CdCeCsSe₃ [Cmcm] by vdW-DF-cx → spin magnetic moment μS on the cerium atom 0.98 μB
pyrochlore neodymium zirconate by LAK → compressional wave velocity vp 6.90 km s⁻¹, transverse sound velocity vt 3.87 km s⁻¹, characteristic Debye temperature Θ 528 K [experiment: Debye temperature 514 K (pyrochlore, powder, calorimetric, heat capacity)]
zinc-blende indium phosphide [F4̄3m] by LDA → bulk modulus B0 71 GPa [experiment: bulk modulus 72.5 GPa]
Ag₂Gd [I4/mmm] by vdW-DF-cx → volume 21.2 Å^3/atom [experiment: volume 21.84 Å³/atom (diffraction)]
thiospinel iron chromium sulfide by PBE0 → magnetic moment 0.29 Bohr magnetons per atom [experiment: saturation moment per atom 0.214 μB (spinel)]
crednerite MnCuO₂ by r²SCAN → polycrystalline shear modulus G 45.1 GPa, orientation-averaged Young's modulus 121 GPa, Poisson's ratio of a randomly oriented polycrystal 0.344, second-order elastic constant C11 129 GPa, second-order elastic constant C12 59.8 GPa, second-order elastic constant C13 91.0 GPa
chalcopyrite magnesium silicon phosphide [I4̄2d] by GGA-PBE → formation energy per atom -0.44 eV atom⁻¹
iridarsenite (IrAs2) [P21/c] by rev-vdW-DF2 → volume 17.8 Å^3/atom [experiment: volume 17.34 Å³/atom (diffraction)]